{"compound": "Zn2SiGeN4", "space_group": "Pc, no. 7", "system": "-2% (001) biaxial strain", "method": "mBJ", "computed minimum direct energy gap [eV]": 4.111}
{"compound": "CsCl-type cobalt monosilicide", "method": "rSCAN", "formation energy [eV/atom]": -0.30, "experiment": "CoSi (P213): formation enthalpy -100 kJ/mol (298 K)"}
{"compound": "ordered Ge0.5Sn0.5C", "space_group": "P-6m2, no. 187", "method": "LDA", "lowest Γ-point phonon frequency excluding acoustic modes (imaginary reported as negative) [cm⁻¹]": -190.5}
{"compound": "LaAl2Ge2", "space_group": "P-3m1, no. 164", "method": "SevenNet-l3i5 (machine-learned potential)", "V/N [A^3/atom]": 22.8, "experiment": "volume 22.43 Å³/atom (diffraction)"}
{"compound": "LaGe2TaO8", "space_group": "I-4m2, no. 119", "method": "GGA-PBEsol", "V/N [A^3/atom]": 12.7}
{"compound": "TaAl", "space_group": "P4/mmm, no. 123", "method": "SevenNet-l3i5 (machine-learned potential)", "lowest Γ-point phonon frequency excluding acoustic modes (imaginary reported as negative) [cm⁻¹]": 235.3}
{"compound": "Cd3SnTe4", "space_group": "Imma", "method": "r²SCAN", "theoretical density [g/cm3]": 6.918, "average nearest-neighbor distance [angstrom]": 3.036, "unit-cell parameter a [angstrom]": 6.138, "length of lattice vector b [angstrom]": 6.169, "length of lattice vector c [angstrom]": 24.50}
{"compound": "ordered AlP0.75As0.25", "space_group": "Amm2, no. 38", "system": "uniaxial strain ∥ [010]: +1.2%", "method": "rSCAN", "V/N [A^3/atom]": 21.2}
{"compound": "Sr2Bi2O4BrCl", "space_group": "Amm2", "system": "-1.5% biaxial strain in the (001) plane", "method": "GGA-PBEsol", "computed band gap [eV]": 3.23}
{"compound": "Li2BiNbO6", "space_group": "P4/m, no. 83", "method": "LDA", "formation energy [eV/atom]": -2.01}
{"compound": "W2S3Se", "space_group": "Imm2", "method": "r2SCAN+D3(BJ)", "V/N [A^3/atom]": 18.6}
{"compound": "hexagonal InGaO3", "space_group": "P63/mmc, no. 194", "system": "uniaxial strain ∥ [0001]: +3%", "method": "PBE0@PBE", "computed minimum direct energy gap [eV]": 3.973, "experiment": "unstrained InGaO3 (β-Ga2O3 type, C2/m): band gap 3.3 eV (approximate)"}